Calculated properties

Task: estimate the SevenNet-l3i5 (machine-learned potential) result for hexagonal AlInZn4O7 in P63/mmc.
Answer: bulk modulus 146 GPa

Q: What does DFT (PBE) give for monoclinic GaYScN3 in C2/c?
A: The bulk modulus is 168 GPa.

Q: What does PET-MAD-S 1.6 (machine-learned potential) give for WC-type NbN (at the lattice parameters of WN)?
A: The bulk modulus is 314 GPa.
In the lab, unstrained NbN (hexagonal epsilon-NbN, P63/mmc) shows a bulk modulus of 373.3 GPa (ceramic, 300 K, ultrasonic interferometry).

Task: estimate the DFT (r2SCAN) result for tetragonal BiLi6As in P4/mmm.
Answer: bulk modulus 35 GPa

Q: What does DFT (LDA) give for PbS in Fm-3m (on the lattice of PbSe)?
A: The bulk modulus is 42 GPa.
In the lab, unstrained PbS (cubic, Fm-3m) shows a bulk modulus of 62 GPa (polycrystal, 293 K).

Q: What does MEAM (force field) give for cubic FeMn in Pm-3m?
A: The bulk modulus is 155 GPa.

Task: estimate the SevenNet-l3i5 (machine-learned potential) result for orthorhombic Ni2GeSi in Pmn21.
Answer: bulk modulus 158 GPa

Q: What does MACE-MPA-0 (machine-learned potential) give for orthorhombic In2Cd3Pt3 in Pmm2?
A: The bulk modulus is 99 GPa.

Q: What does DFT (r2SCAN) give for cubic ZnO in F-43m?
A: The bulk modulus is 153 GPa.
Measurements on ZnO (wurtzite, P63mc) find a bulk modulus of 142.6 GPa (x-ray diffraction under pressure).

Task: estimate the SevenNet-0 (machine-learned potential) result for cubic V2CaO6 in Fm-3m.
Answer: bulk modulus 187 GPa
Measurements on V2CaO6 (C2/m) find a bulk modulus of 49.1 GPa (powder, high-pressure synchrotron X-ray diffraction).

Q: What does DFT (PBEsol) give for orthorhombic Mg2Sb3AsO12 in Cmm2?
A: The bulk modulus is 177 GPa.

Task: estimate the DFT (PBEsol) result for Ge.
Answer: bulk modulus 68 GPa
Experimentally, it has a bulk modulus of 75 GPa (4-coordinated).

Task: estimate the PET-OMat-S (machine-learned potential) result for trigonal SnPdAg2 in P3m1.
Answer: bulk modulus 77 GPa

Q: What does DFT (r2SCAN) give for antifluorite Mg2Ge in Fm-3m?
A: The bulk modulus is 57 GPa.
As measured, it has a bulk modulus of 54.6 GPa (single crystal, from measured single-crystal elastic constants).

Task: estimate the PET-OMAD-S (machine-learned potential) result for trigonal WHfCN in P3m1.
Answer: bulk modulus 286 GPa

Q: What does SevenNet-0 (machine-learned potential) give for monoclinic CdSnSi2O6 in C2/c?
A: The bulk modulus is 82 GPa.

Q: What does DFT (PBE) give for Rh?
A: The bulk modulus is 263 GPa.
Experimentally, Rh (Fm-3m) has a bulk modulus of 270 GPa (fcc, 293 K, adiabatic).

Q: What does PET-OMat-S (machine-learned potential) give for FeCo2Ni in P-6m2?
A: The bulk modulus is 150 GPa.

Task: estimate the DFT (PBEsol) result for rock-salt MgS in Fm-3m.
Answer: bulk modulus 78 GPa
Measurements on it find a bulk modulus of 78.9 GPa (powder, high-pressure equation of state).

Q: What does EDIP (force field) give for open-framework Si (Si24)?
A: The bulk modulus is 92 GPa.
Experimentally, Si (Cmcm) has a bulk modulus of 91 GPa (powder, synchrotron X-ray diffraction in a diamond anvil cell).

Q: What does EAM (force field) give for orthorhombic NiFe2Co in Cmmm?
A: The bulk modulus is 141 GPa.

Task: estimate the PET-OMat-S (machine-learned potential) result for rhombohedral Pt3Co3FeMn in R-3m.
Answer: bulk modulus 161 GPa

Task: estimate the SevenNet-l3i5 (machine-learned potential) result for rhombohedral SnLi2TeO6 in R3.
Answer: bulk modulus 122 GPa

Task: estimate the SevenNet-l3i5 (machine-learned potential) result for InAl2P3 in P3m1 (on the lattice of InAl2As3).
Answer: bulk modulus 42 GPa